Q: What does PET-OMat-S (machine-learned potential) give for an arsenic dopant on a carbon site in rhombohedral Al2CS [R3m, no. 160] (at a (0001) biaxial strain of -2% (ordered structure's axes), site fraction 1/7)?
A: The substitution energy is 0.3 eV.

Q: What does DFT (PBE) give for a neutral selenium vacancy in a sheet of ordered InSe0.5S0.5 (periodic cell with 36 atoms) (remark: doubtful)?
A: The electron affinity is 4.9 eV.

Q: What does DFT (PBE) give for orthorhombic Ta2O5 (0 1 0) [Cmmm, no. 65] (d_slab = 6.6 Å)?
A: The ionization energy is 5.6 eV.

Task: estimate the DFT (PBE) result for orthorhombic Ta3W2C5 [Immm, no. 71].
Answer: bulk modulus 340 GPa

Q: What does DFT (PBEsol) give for tetragonal ordered CdS0.5Se0.5 (1 0 0) [P4/nmm, no. 129] (d_slab = 4.0 Å)?
A: The calculated band gap is 0.8 eV.

Task: estimate the DFT (PBE) result for an yttrium dopant on a barium site in hexagonal Ba3N [P6_3/mcm, no. 193] (1/18 substitution).
Answer: substitution energy -0.3 eV

Q: What does hybrid DFT (HSE06) give for orthorhombic Ga3AsSb2 (1 0 0) [Imm2, no. 44] (d_slab = 8.6 Å)?
A: The ionization energy is 5.1 eV.

Task: estimate the DFT (r2SCAN) result for In2Ga4P2SbAs3 [P1].
Answer: mean distance from Sb to its 4 nearest neighbours 2.656 Å

Q: What does DFT (PBE) give for marcasite FeTe2 (0 1 0) [Pnnm, no. 58] (d_slab = 15.6 Å) (remark: doubtful)?
A: The work function is 4.7 eV.

Q: What does DFT (PBEsol) give for a neutral gallium vacancy in a sheet of GaGeTe (periodic cell with 24 atoms)?
A: The height between the outermost atoms is 8.401 Å, the mean outward shift of the defect site's first shell of neighbours is -0.115 Å and the largest shift of a host atom is 1.431 Å.

Task: estimate the DFT (PBE) result for the (0001) surface of alpha-quartz GeO2 [P3221] (7.7 Å film).
Answer: mean distance to the nearest neighbour 1.771 Å, distance between the film's outermost nuclei 5.628 Å and shortest distance between two atoms 1.741 Å

Task: estimate the DFT (LDA) result for a (100) film of TiCu (about 8 Å thick, with Ag for the outermost Cu).
Answer: density of states within about 0.2 eV of the Fermi level 1.105 states/eV per atom

Task: estimate the DFT (PBEsol) result for hexagonal SiC (10-10) [P6_3/mmc, no. 194] (d_slab = 4.9 Å).
Answer: work function 5.8 eV
In experiments on SiC (phase not stated), the work function is 3.5 eV (effective Richardson value, thermionic emission).

Q: What does MACE-MPA-0 (machine-learned potential) give for a carbon dopant on a nitrogen site (site 2 of 4) in monoclinic ordered MgGe0.5Si0.5N2 [Pc, no. 7] (1/16 substitution)?
A: The substitution energy is 3.0 eV.

Q: What does SevenNet-l3i5+D3(BJ) (machine-learned potential) give for trigonal Al5GaN6 [P31m, no. 157]?
A: The volume is 11 Å³ per atom.

Q: What does DFT (PBE) give for tetragonal FeCl2 [P4_2/mnm, no. 136] (remark: not the ground state)?
A: The magnetic moment is 1.3 μB per atom.
In the lab, FeCl2 (R-3m) shows a saturation moment per atom of 1.467 μB (single crystal, in a saturating field, 4.2 K, saturation magnetisation above the metamagnetic transition).